DFT results

Within GGA-PBEsol, intermetallic TiNbCo4 in No. 216 ((110)-plane biaxial strain: +3%) is found to have an electronic density of states near the Fermi level (within about 0.2 eV) of 1.621 states/eV per atom, an E_strain of 28.31 meV atom⁻¹ and a mean in-plane normal stress in the tension-positive convention of 12.16 GPa.
AuInO2 in P4mm was studied in PBE+D3(BJ), where its electronic density of states near the Fermi level (within about 0.2 eV) equals 0.490 states/eV per atom and its ⟨vF⟩ equals 5.009 10⁵ m/s.
ordered Hf0.25Zr0.75Si in No. 47 was studied in r²SCAN, where its electronic density of states near the Fermi level (within about 0.2 eV) equals 0.418 states/eV per atom.
Within GGA-PBEsol, intermetallic LiMg in No. 187 is found to have an electronic density of states near the Fermi level (within about 0.2 eV) of 0.477 states/eV per atom and a ⟨vF⟩ of 8.410 10⁵ m/s.
Within r²SCAN, Cr3Ge in Pm-3n (+2% biaxial strain in the (001) plane) is found to have an electronic density of states near the Fermi level (within about 0.2 eV) of 0.777 states/eV per atom.
InAlPSb in No. 160 (at the lattice parameters of InGaPSb) was studied in GGA-PBE, where its electronic density of states near the Fermi level (within about 0.2 eV) equals 0.075 states/eV per atom.
WPb2 in P6222 (at 1.5 GPa) was studied in GGA-PBEsol, where its electronic density of states near the Fermi level (within about 0.2 eV) equals 0.685 states/eV per atom.
Within SCAN, rutile NbO2 is found to have an electronic density of states near the Fermi level (within about 0.2 eV) of 0.459 states/eV per atom.
Within GGA-PBE, Co6SnGeSi in P-6 is found to have an electronic density of states near the Fermi level (within about 0.2 eV) of 1.035 states/eV per atom, a spin polarization around the Fermi energy of -56.65 % and a maximum local spin moment of 1.079 μB.
gray tin (Sn) was studied in GGA-PBE, where its electronic density of states near the Fermi level (within about 0.2 eV) equals 0.060 states/eV per atom.
Within vdW-DF-cx, W2MoCrN4 (tungsten molybdenum chromium nitride) in No. 164 (remark: doubtful: the average over energy may be far from the value at the Fermi level itself, and can even change the other way) is found to have an electronic density of states near the Fermi level (within about 0.2 eV) of 0.467 states/eV per atom.
Within GGA-PBEsol, Pb5SiC2 in No. 156 ((0001)-plane biaxial strain: +0.75%) is found to have an electronic density of states near the Fermi level (within about 0.2 eV) of 0.461 states/eV per atom, an E_strain of 0.985 meV atom⁻¹ and a mean in-plane normal stress in the tension-positive convention of 1.103 GPa.
Within GGA-PBE, ZrNbN2 (zirconium niobium nitride) in No. 187 ((0001)-plane biaxial strain: -1%) is found to have an electronic density of states near the Fermi level (within about 0.2 eV) of 0.347 states/eV per atom and a ⟨vF⟩ of 4.437 10⁵ m/s.
intermetallic Zr3Cu in No. 221 (uniaxial strain ∥ [111]: -1.5%) was studied in r²SCAN, where its electronic density of states near the Fermi level (within about 0.2 eV) equals 1.208 states/eV per atom, its ⟨vF⟩ equals 2.844 10⁵ m/s, its E_strain equals 0.894 meV atom⁻¹ and its uniaxial stress (+ tensile, − compressive) equals -0.996 GPa.
Within GGA-PBEsol, FeB in Pnma (-3% uniaxial strain along [100]) is found to have an electronic density of states near the Fermi level (within about 0.2 eV) of 0.832 states/eV per atom, a spin polarization around the Fermi energy of -80.38 %, a maximum local spin moment of 1.112 μB and an E_strain of 4.323 meV atom⁻¹. As measured, unstrained FeB (Pnma) has an ordered moment of 1.1 μB (for Fe, 4 K, magnetisation).
Sr2TiMoO6 in Fm-3m (on the lattice of Sr2MnMoO6) was studied in GGA-PBEsol, where its electronic density of states near the Fermi level (within about 0.2 eV) equals 0.288 states/eV per atom.
Within GGA-PBEsol, TmZrSb in I4/mmm (+2.4% uniaxial strain along [110]) is found to have an electronic density of states near the Fermi level (within about 0.2 eV) of 3.734 states/eV per atom, a spin polarization around the Fermi energy of -74.50 %, a maximum local spin moment of 1.285 μB, an E_strain of 4.008 meV atom⁻¹ and a uniaxial stress (+ tensile, − compressive) of 2.649 GPa.
Within DFT-LDA, CeB6 (cerium boride) in No. 221 (remark: doubtful) is found to have an electronic density of states near the Fermi level (within about 0.2 eV) of 0.766 states/eV per atom and a spin polarization around the Fermi energy of 61.14 %.
Within optB88-vdW, PtSSe in No. 12 (remark: doubtful) is found to have an electronic density of states near the Fermi level (within about 0.2 eV) of 0.064 states/eV per atom.
RuSi2 (ruthenium silicide) in No. 225 (at the lattice parameters of NiSi2) was studied in GGA-PBE, where its electronic density of states near the Fermi level (within about 0.2 eV) equals 0.645 states/eV per atom and its ⟨vF⟩ equals 6.164 10⁵ m/s.
CoNi3Ge2Si2 in No. 6 ((001)-plane biaxial strain: +2.4%) was studied in r²SCAN, where its electronic density of states near the Fermi level (within about 0.2 eV) equals 0.282 states/eV per atom.
MoVP2Cl2 in No. 187 was studied in DFT-LDA, where its electronic density of states near the Fermi level (within about 0.2 eV) equals 0.814 states/eV per atom.
Ta in No. 229 was studied in r²SCAN, where its electronic density of states near the Fermi level (within about 0.2 eV) equals 1.231 states/eV per atom and its ⟨vF⟩ equals 6.361 10⁵ m/s.
Within r²SCAN, TaCuS2 in P63mc (+3% biaxial strain in the (0001) plane, other dimensions held) (remark: doubtful) is found to have an electronic density of states near the Fermi level (within about 0.2 eV) of 0.028 states/eV per atom.